First-principles data

CoPt₂RuSi₄ (No. 6) by GGA-PBEsol => net magnetic moment μ 0.02 μB per atom
LiNiP₂O₇ (No. 5) by r2SCAN+rVV10 => net magnetic moment μ 0.09 μB per atom
Mn₃SnC (No. 221), under biaxial strain of -2% in the (001) plane by GGA-PBE => net magnetic moment μ 0.60 μB per atom [measured: unstrained Mn3SnC (cubic antiperovskite, Pm-3m): saturation moment per atom 0.234 μB (powder, 5 K, SQUID magnetization)]
Ba₂FeNbO₆ (barium iron niobate) (No. 38) by GGA-PBE => net magnetic moment μ 0.43 μB per atom
CrMoC₂ (No. 166), under biaxial strain of -1% in the (0001) plane by rSCAN => net magnetic moment μ 0.49 μB per atom
KCu2CoF7 (C2/c) by r²SCAN => net magnetic moment μ 0.00 μB per atom
LiMn₃F₇ (No. 15) by r²SCAN => net magnetic moment μ 0.00 μB per atom
ScMnPt (No. 38) by GGA-PBE => net magnetic moment μ 0.00 μB per atom
Bi₂IrFeO₆ (No. 99) by revPBE => net magnetic moment μ 0.48 μB per atom
RhCo₄ (No. 166), uniaxially strained by +0.5% along [0001] by GGA-PBEsol => net magnetic moment μ 1.43 μB per atom
CoCu (No. 166) by revPBE => net magnetic moment μ 0.84 μB per atom
Ag2MnSnS4 (I-42m), -1% biaxial strain in the (001) plane by GGA-PBEsol => net magnetic moment μ 0.62 μB per atom
CeTi₂Ge₂Sb (No. 99) by GGA-PBEsol => net magnetic moment μ 0.15 μB per atom
MnIn₂TiO₆ (No. 187), uniaxially strained by -1% along [112̄0] by DFT-LDA => net magnetic moment μ 0.35 μB per atom
Cr₂Te₃ (chromium(III) telluride) (No. 148), +3.6% strain along [0001], no Poisson relaxation by GGA-PBEsol => net magnetic moment μ 0.02 μB per atom [measured: unstrained CrTe1.5 (alloy, P-31c): saturation moment per atom 0.72 μB (5 K, magnetisation isotherm)]
Co (Fm-3m) by DFT-LDA => net magnetic moment μ 1.58 μB per atom [measured: saturation moment per atom 1.7 μB (fcc, bulk phase value)]
Ge₂V₂Te₅ (No. 164) by DFT-LDA => net magnetic moment μ 0.46 μB per atom
PbCaFeBiO₆ (No. 216), constrained to the PbCaFeNbO₆ lattice by AM05+U => net magnetic moment μ 0.43 μB per atom
CaTiCd₄Sb₄ (No. 10), uniaxially strained by +2.4% along [010] by DFT-LDA => net magnetic moment μ 0.16 μB per atom
TiCrN₂ (No. 123) by revTPSS => net magnetic moment μ 0.61 μB per atom
Bi₂FeAlO₆ (No. 123) by GGA-PBEsol (remark: doubtful) => net magnetic moment μ 0.23 μB per atom
Cu₂CdSnO₄ (No. 164), under 16 GPa by LDA (VWN) => net magnetic moment μ 0.00 μB per atom
FeCoPdNi (No. 47) by GGA-PBEsol => net magnetic moment μ 1.39 μB per atom [measured: Fe0.25Co0.25Ni0.25Pd0.25 (alloy, Fm-3m): saturation moment per atom 1.478 μB (magnetization isotherm at 50 K)]
cubic perovskite bismuth ferrite by PW91 => net magnetic moment μ 0.54 μB per atom [measured: BiFeO3 (perovskite): saturation moment per atom 0.01 μB (in a saturating field, 5 K, weak ferromagnetism of canted antiferromagnet, epitaxial film, SQUID magnetometry)]